Simulation summary

Be3N2 [P63/mmc] was studied in r2SCAN+rVV10, where its V/N equals 6.8 Å3/atom. In the lab, Be3N2 (Ia-3) shows a volume of 6.75 Å³/atom (diffraction).

TlNiInI6 [P21/c] was studied in r2SCAN+U, where its V/N equals 46.2 Å3/atom.

Lu2NiO4 [Pnma] was studied in r2SCAN+U, where its V/N equals 11.7 Å3/atom.

Within r2SCAN, CaSn(CO3)2 [Pc] is found to have a V/N of 13.2 Å3/atom.

Within r2SCAN+U, NiFe2SiO6 [C2/m] is found to have a V/N of 10.2 Å3/atom.

BiSb2Se5 [C2/m] (treated as non-magnetic) was studied in r2SCAN+rVV10, where its V/N equals 28.0 Å3/atom.

Within r2SCAN+rVV10, GaTiSbO6 [P21/c] is found to have a V/N of 10.4 Å3/atom.

Within r2SCAN+rVV10, MgZnSnSiAs4 [I-4] is found to have a V/N of 24.2 Å3/atom.

Within r2SCAN, Sc2Rh5AlB2 [P4/mbm] is found to have a V/N of 13.1 Å3/atom.

Li3YMn2Zr2N6 [P3m1] was studied in r2SCAN, where its V/N equals 11.4 Å3/atom.

MnFe [P4/mmm] was studied in r2SCAN, where its V/N equals 12.7 Å3/atom.

WFeB [Pnma] was studied in r2SCAN, where its V/N equals 10.5 Å3/atom.

Cu2ZnNiO5 [P2/m] was studied in r2SCAN+U, where its V/N equals 9.9 Å3/atom.

Within r2SCAN, Mn2AlGe [P4/mmm] is found to have a V/N of 13.8 Å3/atom.

Cr4AlB4 [Immm] (treated as non-magnetic) was studied in r2SCAN, where its V/N equals 8.8 Å3/atom.

Cu2RuO4 [P-3m1] was studied in r2SCAN, where its V/N equals 10.4 Å3/atom.

Within r2SCAN+U, CuInO3 [R3c] is found to have a V/N of 10.8 Å3/atom.

NaFeAlH6 [P312] was studied in r2SCAN, where its V/N equals 8.9 Å3/atom.

Within r2SCAN, Hf3Pd4Bi4 [P-43m] is found to have a V/N of 24.1 Å3/atom.

Within r2SCAN+D4, HfPtGe [Pnma] is found to have a V/N of 16.7 Å3/atom.

Within r2SCAN, GaAl2BN4 [Pc] is found to have a V/N of 10.0 Å3/atom.

CuRu3O8 [Cmmm] was studied in r2SCAN+U, where its V/N equals 10.4 Å3/atom.

Within r2SCAN, TiNbVIn [F-43m] is found to have a V/N of 17.6 Å3/atom.

Within r2SCAN, FeSn2Ge [P3] is found to have a V/N of 25.7 Å3/atom.